First-principles data

orthorhombic lanthanum trialuminide [Pmmn, #59] by r2SCAN => formation energy per atom -0.43 eV/atom; vs measured: LaAl3 (P63/mmc): formation enthalpy = -176 kJ/mol, or -0.456 eV/atom (powder, direct calorimetry)
BiSb3STe5 [Pm], +2.4% uniaxial strain along [001] by SevenNet-0+D3(BJ) (machine-learned potential) (remark: without LO-TO splitting) => highest Γ-point phonon frequency 172 cm⁻¹
MgLa2TiO6 [C2/m] by HSE06 => calculated lowest direct bandgap 5.059 eV
HfTiNbIn [P4mm] by HSE06 => calculated energy band gap 0.00 eV
rhombohedral AuBa$_{2}$P [R3m, #160] by PET-OMAD-S (machine-learned potential) (remark: without LO-TO splitting) => highest Γ-point phonon frequency 202 cm⁻¹
Ir2NiSi6 [P-3m1] by rSCAN => calculated energy band gap 0.00 eV
trigonal Ga$_{2}$Cu$_{2}$CaSr [P$\bar{3}$m1, #164] by r2SCAN => ρ$_{0λ}$ along c 22.20 10⁻¹⁶ Ω m²
trigonal TaV$_{2}$ [P$\bar{3}$m1, #164] by PBEsol => phonon-limited in-plane resistivity ρ$_{ab}$ at 300 K 38.53 micro-ohm cm, c-axis electron-phonon resistivity at 300 K 31.32 micro-ohm cm, electron-phonon coupling parameter 1.416, electron mean free path λ (300 K) 1.545 nm
orthorhombic platinum diboride [Pmmn, #59] by WC => N(E) within ~0.2 eV of E$_{F}$ 0.317 states/eV per atom
triclinic CdZn$_{3}$Mg$_{2}$Se$_{4}$Te$_{2}$ [P1, #1] by PBEsol => ε$_{∞}$ (isotropic average) 6.904, static refractive index n(0) averaged over directions 2.627
trigonal SnCa$_{2}$Se$_{3}$ [P$\bar{3}$m1, #164] by PBEsol => formation energy per atom -1.48 eV/atom
orthorhombic In$_{4}$GaAs$_{4}$N [Imm2, #44] by TASK => calculated energy band gap 0.00 eV
rhombohedral BaSbO$_{3}$ [R3, #146] by r2SCAN => softest optical mode frequency at q = 0 (negative if unstable) -98.86 cm⁻¹
trigonal VMnInBr$_{6}$ [P312, #149] by r2SCAN (remark: without LO-TO splitting) => highest Γ-point phonon frequency 219 cm⁻¹
In2AlSb3 [Cm] by PBEsol (remark: without LO-TO splitting) => highest Γ-point phonon frequency 224 cm⁻¹
MgHgZn3S5 [R3m] by r2SCAN => formation energy per atom -0.95 eV/atom